HSE06+D3(BJ) predicts that ordered PtS1.5Te0.5 (space group P3m1) (remark: doubtful: it relaxed to a cell whose proportions differ from the given one's by over 8%) has a second-order elastic constant C33 of 48.06 GPa, a second-order elastic constant C44 of 63.21 GPa and a Poisson's ratio νH in the Hill approximation of 0.199.
HISS predicts that MgAg3 (space group Pmmm) has a computed energy band gap of 0.0 eV.
In experiments on NaRhF6 (R-3), a = 5.24, c = 14.62 Å (powder XRD). r2SCAN meta-GGA predicts that NaRhF6 (space group R-3) has a length of lattice vector c of 14.72 Å, a calculated density of 3.547 g/cm3 and a mean nearest-neighbour distance of 1.919 Å.
HSE06 hybrid DFT gives BeZnS2 (space group Pmn21) a computed min. direct gap of 3.912 eV.